Calculated properties

According to mBEEF, InHfSc2(110) [No. 123] (slab thickness = 4.6 Å) has a density of states within about 0.2 eV of the Fermi level of 0.993 states/eV per atom. At the GW (G₀W₀@r²SCAN) level, ordered In0.5Al0.5P0.25As0.75 [No. 35] shows a calculated band gap of 1.8 eV. According to DFT-r2SCAN, Sn2CdPb2S5 [No. 166] has a volume of 25 Å³/atom. According to PET-OMat-S (machine-learned potential), neutral interstitial bismuth (Bi_{i}) in Bi2CuY6 [No. 157] (27-atom supercell, referenced to the pure elements) (remark: doubtful) has a defect formation energy of -0.3 eV. According to DFT-HSE06, indium-site vanadium in ZnGaInO4 [No. 160] (1-in-4 replacement) has a calculated gap between filled and empty levels of 1.895 eV, a net spin moment of the cell of 2 μB and a largest spin moment on one atom of 1.892 μB. According to mTASK, Al3PdNb2(10-10) [No. 194] (slab thickness = 4.5 Å) has a work function of 3.8 eV. According to DFT (LDA), the (100) surface of Be2HgZn3S6 [C2] (11.1 Å film) (remark: doubtful: it includes the strain energy of another functional's geometry) has a surface energy of 0.8 J/m2. According to HSEsol, Zr2V3Ir [R-3m] has a calculated band gap of 0.0 eV. At the DFT-HSE06 level, tin-site zirconium (Zr_{Sn}) in SnSr2O4 [No. 138] (1-in-4 replacement) shows a calculated widest gap near the Fermi level of 4.814 eV and a calculated gap between filled and empty levels of 4.814 eV. When undoped SnSr2O4 (Cmce) is measured, the optical gap is 4.6 eV (roughly, at an unstated temperature, by optical absorption). At the DFT-HSE06 level, Pt3TiTa4 [No. 65] shows a density of states within about 0.4 eV of the Fermi level of 0.505 states/eV per atom. At the WC level, a thin film exposing the (110) face of InSrBa (thickness of about 14 Å, with substitution of the outermost Ba by La) shows a work function of 2.2 eV. At the DFT-r2SCAN level, CaPbTe2 [P4/mmm] shows a lattice constant a of 4.579 Å, a lattice constant c of 6.474 Å, a density of 6.147 g/cm³, a mean distance to the nearest neighbour of 3.237 Å and a mean distance from Te to its 6 nearest neighbours of 3.238 Å. At the r²SCAN+rVV10 level, aluminum-site zinc (Zn_{Al}) in AlFeCo2 [No. 225] (1-in-8 replacement) shows a density of states within about 0.4 eV of the Fermi level of 0.453 states/eV per atom, a spin polarisation near the Fermi level of -18.46 %, a net spin moment of the cell of 40.27 μB and a largest spin moment on one atom of 2.933 μB. According to DFT (LDA), Zn4CoZr [No. 51] (remark: doubtful: it includes the strain energy of another functional's geometry) has an energy of formation of -0.2 eV/atom. According to r²SCAN+SOC, Ga3La(010) [No. 12] (slab thickness = 10.6 Å) has a work function of 3.8 eV. According to DFT-HSE06, iron-site indium (In_{Fe}) in MoFeLiO4Cl [No. 11] (1-in-4 replacement) has a calculated gap between filled and empty levels of 0.661 eV, a net spin moment of the cell of 11 μB and a largest spin moment on one atom of 3.556 μB.